Computed values

formula, space group, case, lab value, method, result
orthorhombic AlCd2AgS4, "Pmn2_1, No. 31", temperature: 300, -, Boltzmann equation in r²SCAN+rVV10, "average κL at 300 K (BTE, r2SCAN) 1.62 W/(m K); lattice thermal conductivity along the least conductive direction at 300 K (BTE, r2SCAN) 1.48 W/(m K); lattice thermal conductivity anisotropy ratio κ_max/κ_min at 300 K (BTE, r2SCAN) 1.20; mean relative phonon linewidth at 300 K (BTE, r2SCAN) 2.67 %; off-diagonal share of the lattice thermal conductivity at 300 K from r2SCAN Boltzmann transport 6.77 %"
tetragonal GaBe2CuTe4, "I-4, No. 82", temperature: 300, -, Boltzmann equation in r²SCAN, "average κL at 300 K (BTE, r2SCAN) 17.83 W/(m K); lattice thermal conductivity along the least conductive direction at 300 K (r2SCAN) 16.74 W/(m K); κL,max/κL,min (r2SCAN, 300 K) 1.1; average frequency-normalised phonon broadening at 300 K at the r2SCAN level 0.7 %; off-diagonal share of the lattice thermal conductivity at 300 K from r2SCAN Boltzmann transport 0.30 %"
Cd4TeS3, I-42m, temperature: 300, -, Boltzmann equation in r²SCAN+rVV10, "average κL at 300 K (BTE, r2SCAN) 4.59 W/(m K); lattice thermal conductivity along the least conductive direction at 300 K (BTE, r2SCAN) 4.42 W/(m K); lattice thermal conductivity anisotropy ratio κ_max/κ_min at 300 K (BTE, r2SCAN) 1.06; mean relative phonon linewidth at 300 K (BTE, r2SCAN) 1.57 %; off-diagonal share of the lattice thermal conductivity at 300 K from r2SCAN Boltzmann transport 1.90 %"
chalcopyrite copper gallium telluride, -, temperature: 300, "thermal conductivity 8 W/(m K) (polycrystal, 295 K, laser flash with Dulong-Petit heat capacity)", Boltzmann equation in r²SCAN, "average κL at 300 K (BTE, r2SCAN) 11.83 W/(m K); lattice thermal conductivity along the least conductive direction at 300 K (BTE, r2SCAN) 11.83 W/(m K); lattice thermal conductivity anisotropy ratio κ_max/κ_min at 300 K (BTE, r2SCAN) 1.00; mean relative phonon linewidth at 300 K (BTE, r2SCAN) 1.00 %; off-diagonal share of the lattice thermal conductivity at 300 K from r2SCAN Boltzmann transport 1.26 %"
monoclinic Sc2CaTe4, "C2/m, No. 12", temperature: 300, -, Boltzmann equation in r²SCAN, "average κL at 300 K (BTE, r2SCAN) 3.29 W/(m K); lattice thermal conductivity along the least conductive direction at 300 K (r2SCAN) 1.99 W/(m K); lattice thermal conductivity anisotropy ratio κ_max/κ_min at 300 K (BTE, r2SCAN) 2.28; mean relative phonon linewidth at 300 K (BTE, r2SCAN) 1.97 %; off-diagonal share of the lattice thermal conductivity at 300 K from r2SCAN Boltzmann transport 3.35 %"
wakefieldite (yttrium orthovanadate), -, temperature: 300, "thermal conductivity 9.6 W/(m K) (zircon, single crystal, along a, 300 K, undoped)", Boltzmann equation in r²SCAN, "average κL at 300 K (BTE, r2SCAN) 9.27 W/(m K); lattice thermal conductivity along the least conductive direction at 300 K (BTE, r2SCAN) 8.13 W/(m K); lattice thermal conductivity anisotropy ratio κ_max/κ_min at 300 K (BTE, r2SCAN) 1.42; mean relative phonon linewidth at 300 K (BTE, r2SCAN) 1.88 %; off-diagonal share of the lattice thermal conductivity at 300 K from r2SCAN Boltzmann transport 4.95 %"
tetragonal Zn2CdMgS4, "I-4, No. 82", temperature: 300, -, Boltzmann equation in r²SCAN+rVV10, "average κL at 300 K (BTE, r2SCAN) 9.78 W/(m K); lowest directional κL at 300 K (r2SCAN+vdW) 8.99 W/(m K); lattice thermal conductivity anisotropy ratio κ_max/κ_min at 300 K (BTE, r2SCAN) 1.13; mean relative phonon linewidth at 300 K (BTE, r2SCAN) 1.45 %; off-diagonal share of the lattice thermal conductivity at 300 K from r2SCAN Boltzmann transport 1.10 %"
trigonal Mg3SeS2, "P-3m1, No. 164", temperature: 300, -, Boltzmann equation in r²SCAN, "average κL at 300 K (BTE, r2SCAN) 5.72 W/(m K); lattice thermal conductivity along the least conductive direction at 300 K (BTE, r2SCAN) 5.00 W/(m K); lattice thermal conductivity anisotropy ratio κ_max/κ_min at 300 K (BTE, r2SCAN) 1.22; mean relative phonon linewidth at 300 K (BTE, r2SCAN) 1.88 %; off-diagonal share of the lattice thermal conductivity at 300 K from r2SCAN Boltzmann transport 5.16 %"
monoclinic Ga5As3Te3, "Cm, No. 8", temperature: 300, -, Boltzmann equation in r²SCAN+rVV10, "average κL at 300 K (BTE, r2SCAN) 8.06 W/(m K); lattice thermal conductivity along the least conductive direction at 300 K (BTE, r2SCAN) 7.31 W/(m K); lattice thermal conductivity anisotropy ratio κ_max/κ_min at 300 K (BTE, r2SCAN) 1.20; average frequency-normalised phonon broadening at 300 K from r2SCAN including dispersion interactions 0.7 %; coherence fraction κC/(κP + κC) at 300 K in vdW-corrected r2SCAN 0.87 %"
tetragonal ordered In0.75Al0.25P, "I-42m, No. 121", temperature: 300, -, Boltzmann equation in r²SCAN, "average κL at 300 K (BTE, r2SCAN) 35.03 W/(m K); lattice thermal conductivity along the least conductive direction at 300 K (BTE, r2SCAN) 33.77 W/(m K); lattice thermal conductivity anisotropy ratio κ_max/κ_min at 300 K (BTE, r2SCAN) 1.06; mean relative phonon linewidth at 300 K (BTE, r2SCAN) 0.56 %; off-diagonal share of the lattice thermal conductivity at 300 K from r2SCAN Boltzmann transport 0.15 %"
tetragonal BeZnS2, "I-42d, No. 122", "temperature: 300, grain: 250", -, Boltzmann equation in r²SCAN, "average κL at 300 K (BTE, r2SCAN) 21.14 W/(m K); lattice thermal conductivity along the least conductive direction at 300 K (BTE, r2SCAN) 21.01 W/(m K); lattice thermal conductivity anisotropy ratio κ_max/κ_min at 300 K (BTE, r2SCAN) 1.01; mean relative phonon linewidth at 300 K (BTE, r2SCAN) 0.60 %; off-diagonal share of the lattice thermal conductivity at 300 K from r2SCAN Boltzmann transport 1.00 %; orientationally averaged lattice thermal conductivity κ_lat for 250 nm grains at 300 K from the Boltzmann transport equation with r2SCAN 9.75 W/(m K)"
MgHg2Te3, Imm2, temperature: 300, -, Boltzmann equation in r²SCAN, "average κL at 300 K (BTE, r2SCAN) 0.75 W/(m K); lattice thermal conductivity along the least conductive direction at 300 K (r2SCAN) 0.606 W/(m K); lattice thermal conductivity anisotropy ratio κ_max/κ_min at 300 K (BTE, r2SCAN) 1.42; mean relative phonon linewidth at 300 K (BTE, r2SCAN) 6.88 %; off-diagonal share of the lattice thermal conductivity at 300 K from r2SCAN Boltzmann transport 10.66 %"